DFT results

| compound | symmetry | theory | atomic volume [Å^3/atom] | expt. |
|---|---|---|---|---|
| ScAlP | P4/nmm | r2SCAN+rVV10 | 17.9 | - |
| Ti7Mn8ZnH2 | Cmmm | r2SCAN | 13.3 | - |
| TaMn7Ni8As8 | R3m | r2SCAN | 15.0 | - |
| Sr3Ti4Si16N28 | P-43m | r2SCAN | 10.8 | - |
| CuZn3O3 | Pm | r2SCAN | 11.8 | - |
| Zr2GeN4 | Pmma | HSE06 | 12.3 | - |
| strontium acetylide | Cmcm | r2SCAN | 15.1 | SrC2 (I4/mmm): volume 19.09 Å³/atom (diffraction) |
| GaNbSbO5 | C2 | r2SCAN+rVV10 | 12.3 | - |